DFT results

V2Te3 (R-3) by DFT-LDA → density of states within about 0.2 eV of the Fermi level 1.196 states/eV per atom, spin polarisation near the Fermi level 71.49 %, largest spin moment on one atom 1.863 μB
NbMoN2 (P-3m1, no. 164), (10-10) plane strained biaxially by +2.4% by DFT (PBEsol) → density of states within about 0.2 eV of the Fermi level 0.438 states/eV per atom, mean Fermi velocity 5.438 10⁵ m/s
Heusler LuCu2In (Fm-3m, no. 225) by DFT-LDA → density of states within about 0.2 eV of the Fermi level 0.332 states/eV per atom, mean Fermi velocity 7.238 10⁵ m/s
MnNiP (P-62m, no. 189) by DFT (PBE) → density of states within about 0.2 eV of the Fermi level 0.599 states/eV per atom, spin polarisation near the Fermi level -64.69 %, largest spin moment on one atom 2.226 μB
lead ferrotantalate (P4/mmm, no. 123), ε_biax = +2.4% in the (001) plane, all other strains zero by DFT (PBEsol) (remark: not the ground state) → density of states within about 0.2 eV of the Fermi level 0.293 states/eV per atom, spin polarisation near the Fermi level -44.58 %, largest spin moment on one atom 3.239 μB, mean in-plane stress, positive in tension 8.675 GPa; vs expt.: unstrained Pb2FeTaO6 (alloy, R3m): ordered moment = 3.08 μB (for Fe, 10 K, neutron powder diffraction)
body-centered cubic nickel by DFT (PBEsol) → density of states within about 0.2 eV of the Fermi level 1.684 states/eV per atom, mean Fermi velocity 2.637 10⁵ m/s, spin polarisation near the Fermi level -63.05 %, largest spin moment on one atom 0.579 μB; vs expt.: Ni (Fm-3m): ordered moment = 0.6 μB (for Ni, reduced to saturation at 0 K)
FeIrP (Amm2, no. 38), (001) plane strained biaxially by -3% by DFT (PBE) (remark: doubtful) → density of states within about 0.2 eV of the Fermi level 0.324 states/eV per atom, spin polarisation near the Fermi level -55.86 %
TiZrGe2 (Cmmm), at 5 GPa by DFT (PBEsol) → density of states within about 0.2 eV of the Fermi level 0.494 states/eV per atom, mean Fermi velocity 3.523 10⁵ m/s
CoFe (P2/c, no. 13) by r2SCAN meta-GGA → density of states within about 0.2 eV of the Fermi level 0.575 states/eV per atom, spin polarisation near the Fermi level -54.83 %, largest spin moment on one atom 2.778 μB; vs expt.: Fe0.5Co0.5 (alloy): ordered moment = 2.9 μB (for Fe, neutron diffraction)
Cd2Zn2S3Te (Pmmm) by DFT (PBEsol) → density of states within about 0.2 eV of the Fermi level 0.175 states/eV per atom
WC-type zirconium monotelluride by SCAN (remark: doubtful) → density of states within about 0.2 eV of the Fermi level 0.147 states/eV per atom
platinum digermanide (P6/mmm, no. 191) by r2SCAN meta-GGA → density of states within about 0.2 eV of the Fermi level 0.705 states/eV per atom, mean Fermi velocity 5.959 10⁵ m/s